compound; space group; case; theory; remark; result; expt.
hexagonal titanium niobium nitride TiNbN2; P-6m2, #187; in the HfNbN2 lattice; PBE; -; "avg. NN distance rNN 2.242 Å; average distance from the Ti site to its 6 nearest neighbors 2.241 Å"; -
hexagonal LaYRh6Ga4 intermetallic; P6/mmm, #191; -; rev-vdW-DF2; without LO-TO splitting; maximum zone-center phonon frequency (no LO-TO splitting) 313 cm⁻¹; -
Al3P2As; I-4m2; -; HSE06; -; calculated direct gap Eg,dir 2.609 eV; -
cubic gadolinium sulfide GdS; Fm-3m, #225; -1.5% equibiaxial strain in (11-20); SevenNet-0 (machine-learned potential); -; "strain energy Es 4.092 meV per atom; half-trace of the in-plane stress tensor (compression negative) -2.030 GPa"; -
hexagonal Ge2SiC; P-6m2, #187; -; LDA; -; V/N 18.6 A^3/atom; -
tetragonal LuOI; P4/nmm, #129; -; HSE06; -; calculated direct gap Eg,dir 4.443 eV; -
cubic zinc phosphide Zn3P2; Pn-3m, #224; at 1.5 GPa; PBEsol; doubtful; DOS within ~0.2 eV of EF 0.128 states/eV per atom; -
tetragonal NbSiC2; P-4m2, #115; -; PBE; -; "density 4.817 g/cc; avg. NN distance rNN 1.976 Å; a-axis lattice constant 3.220 Å; unit-cell edge length c 4.820 Å; average distance from the Nb site to its 4 nearest neighbors 2.090 Å"; -
gold bromide AuBr; -; free-standing 2D crystal, +1% equibiaxial in-plane strain; PBE0@PBE; -; calculated bandgap 3.87 eV; -
orthorhombic niobium rhenium phosphide NbReP; Pnma, #62; -; SevenNet-l3i5 (machine-learned potential); without LO-TO splitting; maximum zone-center phonon frequency (no LO-TO splitting) 378 cm⁻¹; -
hexagonal TiReS2Se2; P-6m2, #187; in the WReS2Se2 lattice; r²SCAN+rVV10; -; "DOS within ~0.2 eV of EF 0.428 states/eV per atom; spin polarization ratio near the Fermi energy 31.48 %; largest on-site spin moment 0.602 μ_B"; -
cubic Ba2BiTaO6; Fm-3m; +2% uniaxial strain along [001]; HSE06@PBE; -; calculated direct gap Eg,dir 3.813 eV; Ba2BiTaO6 (R-3): band gap 3.2 eV (film, 40 nm, optical absorption)
tetragonal Cs2Na2PBr; P4mm, #99; -; PBE; -; calculated bandgap 0.41 eV; -
orthorhombic hafnium tungsten titanium oxide HfW2TiO8; Cmm2, #35; +0.75% equibiaxial strain in (001); PBE; -; "a-axis lattice constant 6.910 Å; lattice constant b 6.930 Å; unit-cell edge length c 5.884 Å; density 8.510 g/cc; avg. NN distance rNN 1.995 Å; shortest Ti nearest-neighbour distance 2.001 Å"; -
WMo2C3; P-6m2; +2% uniaxial strain along [1-100]; revTPSS; -; V/N 10.4 A^3/atom; -
monoclinic PtNi3Ge2Si2; Pm, #6; +1.2% equibiaxial strain in (100); PBEsol; -; "DOS within ~0.2 eV of EF 0.317 states/eV per atom; strain energy Es 2.697 meV per atom; half-trace of the in-plane stress tensor (compression negative) 2.667 GPa"; -
hexagonal HfSiC2; P63mc, #186; +1% equibiaxial strain in (10-10); r2SCAN; without LO-TO splitting; maximum zone-center phonon frequency (no LO-TO splitting) 842 cm⁻¹; -
tetragonal tin oxide SnO2; P42/nmc, #137; -; LDA; -; calculated bandgap 0.75 eV; SnO2 (phase not stated): band gap 3.5 eV (approximate value, undoped n-type)
Al4Mn; R-3m; at 4.5 GPa; LDA; -; net spin moment 0.30 μB/atom; -
SnSi11; P3m1; -; MACE-MPA-0 (machine-learned potential); -; "elastic modulus C44 35.61 GPa; ν (Hill average) 0.272; calculated Vickers hardness (empirical relation) 6.493 GPa; aggregate compressional wave velocity VP 7.085 km s⁻¹; polycrystalline shear wave velocity 3.966 km s⁻¹; elastic Debye temperature θD 471.6 K"; -
tetragonal molybdenum iron nitride Mo2Fe2N; P4/mmm, #123; -; MACE-MPA-0 (machine-learned potential); -; "Voigt–Reuss–Hill shear modulus 88.92 GPa; E_VRH 233.1 GPa; elastic modulus C11 308.6 GPa; elastic modulus C12 188.2 GPa; elastic modulus C13 109.9 GPa; elastic modulus C33 414.1 GPa"; -
tetragonal CoRuCuAl intermetallic; I-4m2, #119; -; PBEsol; -; "density 8.522 g/cc; avg. NN distance rNN 2.556 Å; a-axis lattice constant 3.747 Å; unit-cell edge length c 6.952 Å; average distance from the Ru site to its 12 nearest neighbors 2.587 Å"; -
rhombohedral CuScAsCl; R3m, #160; -; r²SCAN+D3(BJ); doubtful: it includes the strain energy of another functional's geometry; formation energy -0.83 eV/atom; -
siderite (FeCO3); R-3c, #167; -; PBE; not the ground state; V/N 9.9 A^3/atom; volume 9.75 Å³/atom (diffraction)